Calculated properties

In3P2Sb (Imm2, orthorhombic) by PET-MAD-S 1.6+D3(BJ) (machine-learned potential) → volume per atom 28.0 A^3/atom
RhPt (P4/mmm, tetragonal) by PET-OMAD-S (machine-learned potential) → volume per atom 14.2 A^3/atom
1T-tantalum disulphide by PBE+D3(BJ) → volume per atom 18.5 A^3/atom [experimental value: TaS2 (Fmm2): volume 35.06 Å³/atom (diffraction)]
ordered In0.2Ga0.8Sb (Cm, monoclinic) by DFT-PBEsol → volume per atom 29.8 A^3/atom
ordered Sn0.5Ge0.5O2 (P21212, orthorhombic) by SevenNet-l3i5 (machine-learned potential) → volume per atom 11.0 A^3/atom
TaMoO4 (P21/c, monoclinic) by DFT-PBE → volume per atom 11.6 A^3/atom
CsLuS2 (R-3m, rhombohedral) by DFT-PBEsol → volume per atom 26.8 A^3/atom
ordered W0.8Mo0.2 (Fmmm, orthorhombic) by DFT-PBEsol → volume per atom 15.6 A^3/atom
Rb2AgInCl6 double perovskite by DFT-PBE → volume per atom 29.3 A^3/atom
ordered BiSbSe0.5Te2.5 (Cm, monoclinic) by DFT-PBEsol → volume per atom 31.9 A^3/atom
L12 AlNi3 by EAM (force field) → volume per atom 11.0 A^3/atom
HfMoAs2 (Imm2) by DFT-PBEsol → volume per atom 17.3 A^3/atom
ZrTiSi2 (Pmc21) by DFT-PBEsol → volume per atom 16.0 A^3/atom
AuCu2Sn3 (C2/m, monoclinic) by SevenNet-l3i5 (machine-learned potential) → volume per atom 20.8 A^3/atom
RbYS2 (R-3m, rhombohedral) by DFT-PBEsol → volume per atom 26.5 A^3/atom [experimental value: volume 26.95 Å³/atom (302 K, diffraction)]
LaAuAl3 (I4mm, tetragonal) by DFT-PBE → volume per atom 21.1 A^3/atom
In6P2As3Sb (Cm) by PBEsol+D3 → volume per atom 28.2 A^3/atom
Cs2PbGeI4Br2 (I4/mmm, tetragonal) by PET-OMat-S (machine-learned potential) → volume per atom 44.8 A^3/atom
TiSn3O8 (P3m1, trigonal) by DFT-r2SCAN → volume per atom 27.5 A^3/atom
ZrPtS2Se2 (Pm) by rev-vdW-DF2 → volume per atom 21.8 A^3/atom
HfTaZr6Si8 (Pm) by DFT-PBE → volume per atom 17.4 A^3/atom
ordered Hf0.25Zr0.25Ti0.5O2 (I-4, tetragonal) by DFT-r2SCAN → volume per atom 10.7 A^3/atom
Mn4S5O3 (Pm, monoclinic) by PET-OMat-S (machine-learned potential) (remark: not the ground state) → volume per atom 16.2 A^3/atom
Cd6Te5Se (P31m, trigonal) by PET-OMat-S+D3(BJ) (machine-learned potential) → volume per atom 33.6 A^3/atom